DFT results

| compound | symmetry | functional | volume per atom [Å³/atom] | measured |
|---|---|---|---|---|
| NaLiRa<sub>2</sub>F<sub>6</sub> | P4/mmm | r2SCAN+rVV10 | 14 | - |
| beta-ZnMoO<sub>4</sub> | - | r2SCAN+rVV10 | 11 | ZnMoO4 (P-1): volume 14.27 Å³/atom (diffraction) |
| BaNiF<sub>6</sub> | R-3m | r2SCAN+U | 13 | - |
| YMgIn | P-62m | r2SCAN | 25 | - |
| NaHoIn6 | P4/mmm | r2SCAN | 25 | - |
| SnBrF | Ama2 | r2SCAN | 28 | - |
| YSb | P63/mmc | r2SCAN | 30 | YSb (Fm-3m): volume 29.28 Å³/atom (diffraction) |
| RbHgSeBr | C222<sub>1</sub> | r2SCAN+rVV10 | 32 | - |
| MgWO4 | I41/a | r2SCAN | 11 | MgWO4 (P2/c): volume 11.00 Å³/atom (diffraction) |
| SbAsS<sub>3</sub> | Pna2<sub>1</sub> | r2SCAN+D4 | 27 | - |
| CsNb(PO<sub>4</sub>)<sub>2</sub> | C2/c | r2SCAN | 17 | CsNb(PO4)2 (C2/m): volume 16.70 Å³/atom (diffraction) |
| Bi<sub>2</sub>ZnTiO<sub>6</sub> | R3 | r2SCAN | 13 | - |
| MgCdO<sub>2</sub> | R-3m | r2SCAN | 11 | - |
| SnPO<sub>3</sub>F | Cc | PBEsol | 18 | SnPO3F (P21/c): volume 14.88 Å³/atom (diffraction) |
| YPd2Si | Pnma | r2SCAN | 18 | - |
| MgZn<sub>2</sub>N<sub>2</sub> | P-3m1 | HSE06 | 11 | - |
| RbBiTi<sub>2</sub>O<sub>6</sub> | R3 | PBEsol | 13 | - |
| AcBiO<sub>2</sub>Se | Amm2 | r2SCAN | 22 | - |
| ZrPd<sub>3</sub> | Pm-3m | r2SCAN | 16 | ZrPd3 (P63/mmc): volume 15.74 Å³/atom (diffraction) |
| As<sub>2</sub>SeS<sub>2</sub> | Pna2<sub>1</sub> | r2SCAN+D4 | 26 | - |
| Cu<sub>3</sub>Ta<sub>7</sub>O<sub>19</sub> | P6<sub>3</sub>/m | r2SCAN | 12 | - |
| NaLiAuIn | F-43m | r2SCAN | 19 | - |
| Cs2CdSn4 | Imm2 | r2SCAN+rVV10 | 47 | - |
| RbLiWO<sub>4</sub> | I-4 | r2SCAN | 19 | - |